Calculated properties

## trigonal Cs₂PdF₆ (space group P3̄m1, No. 164), at 20 GPa
rMGGAC results
calculated min. direct gap: 3.133 eV

## 3R-tungsten(IV) sulfide (space group R3m, No. 160), [11̄00]–[112̄0] shear strain: +3%
mTASK results
calculated min. direct gap: 2.053 eV
observed: unstrained WS2 (3R, R3m): smallest direct gap 2.06 eV (77 K, A exciton transition energy, exciton binding not added)

## trigonal Ti₂Si₃C₅ (space group P3m1, No. 156)
GW (G0W0@r2SCAN) results
calculated min. direct gap: 1.351 eV

## tetragonal ordered YGa₀.₅Al₀.₅N₂ (space group I4̄, No. 82)
SCAN results
calculated min. direct gap: 3.225 eV

## TlSe-type In₀.₅Ga₀.₅Te
HISS results
calculated min. direct gap: 0.312 eV

## orthorhombic ordered MgS₀.₆Se₀.₂Te₀.₂ (space group Imm2, No. 44), [100]–[010] shear strain: +2.25%
CAM-B3LYP results
calculated min. direct gap: 5.599 eV
energy difference ΔE with respect to the unstrained lattice: 0.557 meV per atom
shear stress τ: 0.314 GPa

## orthorhombic GaAl₂N₃ (space group Immm, No. 71), at 2 GPa
LDA results
calculated min. direct gap: 2.876 eV
observed: GaAl2N3 (alloy, P63mc): band gap 4.87 eV (film, optical transmittance and reflectance)

## Cd3ZnTe3S (space group Pmm2)
WC results
calculated min. direct gap: 0.295 eV

## monoclinic sodium aurate (space group C2/m, No. 12)
B1WC results
calculated min. direct gap: 3.161 eV

## ZnSnSeO6 (space group P312), on the lattice of CdSnSeO6
DD-RSH-CAM results
calculated min. direct gap: 4.142 eV

## TiSi2-type RuAl₂, biaxially strained by +1% in the (100) plane
HSE06 results
calculated min. direct gap: 1.705 eV
energy difference ΔE with respect to the unstrained lattice: 3.525 meV per atom
mean in-plane normal stress in the tension-positive convention: 4.066 GPa

## trigonal ScGaAlN₃ (space group P3m1, No. 156), uniaxial strain ε = -0.5% along [11̄00]
HSE06 results
calculated min. direct gap: 3.231 eV

## monoclinic KLa₂NbO₆ (space group C2/m, No. 12), biaxially strained by +3% in the (010) plane
LDA results
calculated min. direct gap: 3.622 eV

## orthorhombic Al₄NP₃ (space group Amm2, No. 38), at 4 GPa
r²SCAN results
remark: doubtful: the gap is so narrow that the bands may be crossed or inverted
calculated min. direct gap: 0.051 eV

## hexagonal Ga₂C (space group P6₃/mmc, No. 194), at the lattice parameters of Al₂C
HSE12+SOC results
calculated min. direct gap: 2.470 eV

## Pb2MgSnSe4 (space group P2/m)
r²SCAN results
remark: doubtful: the gap is so narrow that the bands may be crossed or inverted
calculated min. direct gap: 0.105 eV

## BiRhI6 (space group C2), -1.5% uniaxial strain along [100]
r2SCANh results
calculated min. direct gap: 2.037 eV

## trigonal ordered Ga₀.₇₅Al₀.₂₅As (space group P3m1, No. 156)
r2SCAN+D3(BJ) results
calculated min. direct gap: 1.183 eV
observed: Ga0.75Al0.25As (alloy, F-43m): band gap 1.81 eV (film, 300 K, direct, reflectivity)

## monoclinic Rb₂NaInCl₄ (space group P2/m, No. 10), at the lattice parameters of Rb₂NaInBr₄
revTPSS results
calculated min. direct gap: 3.609 eV

## CdHg3S4 (space group P-43m)
HSE12 results
calculated min. direct gap: 1.114 eV

## rhombohedral bismuth triselenide (space group R3̄c, No. 167), at the lattice parameters of Bi₂S₃
TASK results
calculated min. direct gap: 1.541 eV
observed: unstrained Bi2Se3 (tetradymite, R-3m): band gap 0.27 eV (298 K)

## tetragonal aluminum orthoniobate (space group I4₁md, No. 109), at the lattice parameters of GaNbO₄
revPBE0 results
calculated min. direct gap: 4.403 eV

## chalcopyrite copper aluminum selenide, +2.25% [110] uniaxial strain, lateral dimensions fixed
LC-ωPBE results
calculated min. direct gap: 7.065 eV
energy difference ΔE with respect to the unstrained lattice: 4.175 meV per atom
uniaxial stress (+ tensile, − compressive): 2.761 GPa
observed: unstrained CuAlSe2 (I-42d): band gap 2.67 eV (295 K)

## monoclinic BeCdZn₂S₄ (space group Cm, No. 8)
HSE06 results
calculated min. direct gap: 3.232 eV